DFT results

ZrSeTe (#12), +1.6% strain applied along the [100] axis | r2SCAN+rVV10 | lattice parameter a 14.74 Å | unit-cell edge length b 3.887 Å | length of lattice vector c 6.742 Å | ρ 5.710 g/cc | mean nearest-neighbour distance 2.757 Å | shortest Se nearest-neighbour distance 2.680 Å
KRbH₂F₄ (#97), at 2 GPa | r²SCAN | lattice parameter a 5.640 Å | length of lattice vector c 6.836 Å | ρ 3.094 g/cc | mean nearest-neighbour distance 1.542 Å | shortest H nearest-neighbour distance 1.135 Å | distance from H to its farthest first-shell neighbor 1.135 Å
VGaF6 (R-3), +2.25% biaxial strain in the (0001) plane | HSE06 | lattice parameter a 5.294 Å | ρ 3.676 g/cc | distance from F to its farthest first-shell neighbor 1.940 Å
Al₅PAsSb₃ (#44), at 3 GPa | r²SCAN | lattice parameter a 4.145 Å | unit-cell edge length b 4.147 Å | length of lattice vector c 29.13 Å | ρ 4.019 g/cc | mean nearest-neighbour distance 2.517 Å | shortest As nearest-neighbour distance 2.460 Å
Zr2S2SeTe (P3m1) | r2SCAN+rVV10 | lattice parameter a 3.776 Å | length of lattice vector c 12.41 Å | ρ 4.913 g/cc | mean nearest-neighbour distance 2.642 Å
LiS₈ (#2), at 4.5 GPa | rVV10 | lattice parameter a 4.989 Å | unit-cell edge length b 6.237 Å | length of lattice vector c 6.093 Å | ρ 2.563 g/cc | mean nearest-neighbour distance 1.973 Å | shortest S nearest-neighbour distance 1.911 Å
In4GaAsSb4 (Imm2), -1.2% biaxial strain in the (001) plane | r²SCAN | lattice parameter a 4.462 Å | unit-cell edge length b 4.462 Å | length of lattice vector c 32.30 Å | ρ 5.635 g/cc | mean nearest-neighbour distance 2.729 Å | shortest Sb nearest-neighbour distance 2.680 Å
Hg₂Cd₂Se₃Te (#6), biaxial ε∥ = +0.75%, (100) plane | r²SCAN | lattice parameter a 7.187 Å | unit-cell edge length b 4.460 Å | length of lattice vector c 7.740 Å | ρ 6.629 g/cc | mean nearest-neighbour distance 2.689 Å | shortest Se nearest-neighbour distance 2.644 Å
Hf3S4Se2 (Cm) | r2SCAN+rVV10 | lattice parameter a 13.60 Å | unit-cell edge length b 3.671 Å | length of lattice vector c 8.746 Å | ρ 6.488 g/cc | mean nearest-neighbour distance 2.564 Å | lattice angle β of the conventional cell 105.5 degrees
Sn₃Ge₈Pb (#156), biaxial ε∥ = -1.5%, (11-20) plane | r²SCAN | lattice parameter a 4.198 Å | length of lattice vector c 20.72 Å | ρ 5.942 g/cc | mean nearest-neighbour distance 2.543 Å | shortest Sn nearest-neighbour distance 2.594 Å | distance from Sn to its farthest first-shell neighbor 2.644 Å
AuZn₅ (#189), biaxial ε∥ = -1%, (0001) plane | r²SCAN | lattice parameter a 4.739 Å | length of lattice vector c 4.427 Å | ρ 10.11 g/cc | mean nearest-neighbour distance 2.710 Å | shortest Zn nearest-neighbour distance 2.703 Å | distance from Zn to its farthest first-shell neighbor 2.804 Å
CoGe (#62), biaxial ε∥ = -2%, (010) plane | r²SCAN | lattice parameter a 5.247 Å | unit-cell edge length b 3.267 Å | length of lattice vector c 5.972 Å | ρ 8.536 g/cc | mean nearest-neighbour distance 2.317 Å | shortest Co nearest-neighbour distance 2.317 Å [expt.: unstrained CoGe (Ni3Sn4 type, C2/m): density = 8.24 g/cm³ (pycnometric)]
Pb₂O₃ (#14), at 8 GPa | r²SCAN | lattice parameter a 7.400 Å | unit-cell edge length b 5.558 Å | length of lattice vector c 7.645 Å | ρ 10.63 g/cc | mean nearest-neighbour distance 2.155 Å | shortest Pb nearest-neighbour distance 2.085 Å [expt.: Pb2O3 (monoclinic, P21/c) at ambient pressure: density = 10.05 g/cm³]
Zr₂PtPdSi₂ (#31) | r²SCAN | lattice parameter a 3.908 Å | unit-cell edge length b 6.632 Å | length of lattice vector c 7.586 Å | ρ 9.123 g/cc | mean nearest-neighbour distance 2.578 Å
BaZrO3 (I4/mcm), -3% biaxial strain in the (001) plane | PBEsol | lattice parameter a 5.720 Å | length of lattice vector c 8.550 Å | ρ 6.565 g/cc | mean nearest-neighbour distance 2.202 Å | shortest Zr nearest-neighbour distance 2.052 Å | distance from Zr to its farthest first-shell neighbor 2.138 Å [expt.: unstrained BaZrO3 (cubic, Pm-3m): density = 6.26 g/cm³ (theoretical density)]
Nb₂TiSiC₄ (#156), +0.8% strain applied along the [11-20] axis | r²SCAN | lattice parameter a 3.339 Å | length of lattice vector c 10.69 Å | ρ 4.964 g/cc | mean nearest-neighbour distance 1.996 Å | shortest Nb nearest-neighbour distance 2.060 Å | distance from Nb to its farthest first-shell neighbor 2.090 Å
D03-ordered Fe₃Al | r²SCAN | lattice parameter a 5.788 Å | ρ 6.662 g/cc | mean nearest-neighbour distance 2.506 Å [expt.: a = 5.78 Å (face-centred cubic), density = 6.7 g/cm³]
Mg₇S₂Se₃Te₂ (#160), biaxial ε∥ = -1%, (0001) plane | PBEsol | lattice parameter a 4.189 Å | length of lattice vector c 73.57 Å | ρ 3.236 g/cc | mean nearest-neighbour distance 2.544 Å | shortest Mg nearest-neighbour distance 2.442 Å | distance from Mg to its farthest first-shell neighbor 2.774 Å
TiVC (#122) | r²SCAN | lattice parameter a 6.899 Å | length of lattice vector c 6.049 Å | ρ 5.114 g/cc | mean nearest-neighbour distance 2.037 Å
MoAlB MAB phase | r²SCAN | lattice parameter a 3.204 Å | unit-cell edge length b 13.97 Å | length of lattice vector c 3.097 Å | ρ 6.406 g/cc | mean nearest-neighbour distance 2.155 Å [expt.: a = 3.212, b = 13.985, c = 3.102 Å (diffraction, on the paper's own axes), density = 6.373 g/cm³]
AgCu2AsS4 (I-42m) | r²SCAN | lattice parameter a 5.530 Å | length of lattice vector c 10.18 Å | ρ 4.676 g/cc | mean nearest-neighbour distance 2.287 Å
MgAl₄As₄Se (#160) | HSE06 | lattice parameter a 4.039 Å | length of lattice vector c 50.02 Å | ρ 3.602 g/cc | mean nearest-neighbour distance 2.464 Å
ScPd2Cu (P4/mmm) | r²SCAN | lattice parameter a 4.021 Å | length of lattice vector c 3.697 Å | ρ 8.926 g/cc | mean nearest-neighbour distance 2.731 Å
Ag₂CdGeS₄ (#82), biaxial ε∥ = +1.5%, (001) plane | HSE06 | lattice parameter a 5.907 Å | length of lattice vector c 10.78 Å | ρ 4.670 g/cc | mean nearest-neighbour distance 2.363 Å | shortest Ag nearest-neighbour distance 2.561 Å | distance from Ag to its farthest first-shell neighbor 2.636 Å [expt.: unstrained Ag2CdGeS4 (orthorhombic): density = 4.8334 g/cm³ (calculated from X-ray cell)]